GaAg3Ca2 (Cm) by DFT-PBEsol → lowest optical-branch frequency at the BZ center (negative for an imaginary mode) 65.65 cm^-1, λe-ph 0.367, electron mean free path (EMFP) at room temperature 6.341 nm
SnCdAuCuTe4 (I-4) by DFT-r2SCAN → theoretical density 6.567 g/cc, ⟨dNN⟩ 2.658 Å, cell length a 6.358 Å, c-axis lattice parameter 12.54 Å, average Sn-site bond length (4 nearest neighbors) 2.813 Å
NiSiO3 (R-3), constrained to the NiGeO3 lattice by r2SCAN+rVV10 → calculated band gap 2.49 eV
W2OF8 (C2/m), +3.6% biaxial strain in the (001) plane, other dimensions held by DFT-HSE06 → calculated band gap 1.10 eV
V3C2Si (P63/mmc) by PET-MAD-S 1.6 (machine-learned potential) → lowest optical-branch frequency at the BZ center (negative for an imaginary mode) 84.13 cm^-1
VRbCl6 (C2/m) by DFT-PBEsol (remark: doubtful) → V/N 28.2 Å³/atom
GaZnLa (Imm2) by DFT-r2SCAN (remark: doubtful) → resistivity ρ at 300 K 91.0 μΩ-cm
CuIrBa2 (R3m), (0001) biaxial strain, ε = -1.5% by DFT-HSE06 → V/N 34.8 Å³/atom
Al3GaP3As (Amm2) by r2SCAN+SOC → V/N 21.1 Å³/atom
ordered Zn0.5Hg0.5Se (Cm), uniaxial ε_[001] = +2%, ε⊥ = 0 by DFT-r2SCAN → calculated direct band gap 0.329 eV
alpha-GaAgO2 by DD-r2SCANH → calculated band gap 2.31 eV; vs measured: optical gap 2.38 eV (optical onset)
B1 InAs, (001) biaxial strain, ε = +2% by DFT-r2SCAN → V/N 23.7 Å³/atom; vs measured: unstrained InAs (F-43m): volume 27.79 Å³/atom (diffraction)
Co3RuAl2 (P4mm) by DFT-r2SCAN → V/N 12.1 Å³/atom
MgZn2O3 (I-4m2), at 6 GPa by DFT-PBEsol → V/N 11.4 Å³/atom
MgGeN2 (I-42d) by DFT-HSE06 → calculated direct band gap 3.980 eV; vs measured: MgGeN2 (Pna21): band gap 4.28 eV (film, optical transmittance)
Zr2Hf4Mg3N3 (P-1) by HISS → DOS near EF (about ±0.4 eV) 0.361 states/eV per atom